{"formula": "Pt₄Se₃Br₂", "sg": "I4̄m2, No. 119", "xc": "r2SCAN", "cell volume per atom [Å³ per atom]": 23.7}
{"formula": "ThTaN3", "sg": "Pm-3m", "xc": "r²SCAN+rVV10", "cell volume per atom [Å³ per atom]": 13.2}
{"formula": "RbGeCl₃", "sg": "R3m, No. 160", "xc": "r2SCAN", "cell volume per atom [Å³ per atom]": 31.9, "experiment": "RbGeCl3 (P21/m): volume 30.86 Å³/atom (diffraction)"}
{"formula": "TlOH·H₂O", "sg": "Pc, No. 7", "xc": "rev-vdW-DF2", "cell volume per atom [Å³ per atom]": 11.8}
{"formula": "Li5Rh2", "sg": "P4/mbm", "xc": "r²SCAN+rVV10", "cell volume per atom [Å³ per atom]": 14.8}
{"formula": "AuKO₂", "sg": "Cmcm, No. 63", "xc": "HSE06", "cell volume per atom [Å³ per atom]": 19.7, "experiment": "AuKO2 (Pmmm): volume 15.75 Å³/atom (diffraction)"}
{"formula": "SrNbO3F", "sg": "Cmc21", "xc": "r2SCAN", "cell volume per atom [Å³ per atom]": 14.0}
{"formula": "NbO2Cl", "sg": "Pnma", "xc": "r²SCAN+D4", "cell volume per atom [Å³ per atom]": 18.5}